Within DFT (LDA), BaPbZr2O6 (No. 25) (uniaxial [001] strain of -1.5%) (remark: doubtful) is found to have an average distance from each atom to its closest neighbor of 2.155 angstrom and a minimum distance from Ba to its nearest neighbors of 2.844 angstrom. L11 CoPt (No. 166) was studied in SCAN, where its atomic volume equals 13.0 Å³/atom. Experiment gives CoPt (P4/mmm) a volume of 13.34 Å³/atom (diffraction). Sn2Ge5Te7 (No. 12) was studied in WC, where its E_form equals -0.15 eV atom⁻¹. Within GW (G0W0@PBE), Sn3GeO8 (Cmmm) is found to have a calculated energy band gap of 1.75 eV. Within PW91, CsCl-type HfOs is found to have a N(E) within ~0.2 eV of EF of 0.142 states/eV per atom. high quartz (SiO2) (under biaxial strain of +4.5% in the (0001) plane, other dimensions fixed) was studied in rigid-ion Morse (force field) (remark: without LO-TO splitting), where its highest optical phonon frequency at Γ equals 952 cm⁻¹. In experiments on unstrained SiO2 (P42/mnm), the highest zone-centre phonon is 966.2 cm⁻¹ (Raman). Within PET-OMat-S (machine-learned potential), PtCuCo (No. 216) is found to have an elastic tensor component C11 of 147.6 GPa, an elastic tensor component C12 of 142.0 GPa and an elastic tensor component C44 of -5.45 GPa. Within PBE+SOC, LiBr (No. 194) is found to have an atomic volume of 21.2 Å³/atom. Measurements on LiBr (Fm-3m) find a volume of 20.81 Å³/atom (diffraction). MgLuIn3Tl3 (No. 115) (biaxial ε∥ = +1%, (001) plane) was studied in DFT-PBEsol, where its atomic volume equals 24.7 Å³/atom. Within PET-MAD-S 1.6 (machine-learned potential), SnSiGe2 (No. 122) (uniaxial [001] strain of +1%) is found to have a lowest optical-branch frequency at the BZ center (negative for an imaginary mode) of 72.16 cm⁻¹. VIr2TaO8 (No. 35) was studied in SevenNet-0 (machine-learned potential), where its lowest optical-branch frequency at the BZ center (negative for an imaginary mode) equals 88.79 cm⁻¹. MgZnCl4 (No. 12) (biaxial ε∥ = +3.6%, (100) plane) was studied in PBE+D3(BJ), where its conduction-band effective mass equals 0.46 m_0. AlSbO4 (P3121) (+1.5% biaxial strain in the (0001) plane) was studied in PET-OMAD-S (machine-learned potential), where its atomic volume equals 15.9 Å³/atom. Within DFT-r2SCAN, LaSbSc2O6 (R32) (at 4 GPa) is found to have a hole effective mass (harmonic mean over directions) of 1.450 m_0. Ga3B5N6P2 (No. 156) was studied in r²SCAN+rVV10, where its ρ equals 3.179 g/cm3, its average distance from each atom to its closest neighbor equals 1.730 angstrom, its cell parameter a equals 2.996 angstrom, its unit-cell edge length c equals 27.50 angstrom and its average distance from the Ga site to its 3 nearest neighbors equals 1.730 angstrom. rock-salt BaSe (No. 225) (biaxial ε∥ = +1.5%, (001) plane) was studied in PBE+D3(BJ), where its atomic volume equals 36.8 Å³/atom. In the lab, unstrained BaSe (Fm-3m) shows a volume of 35.94 Å³/atom (diffraction).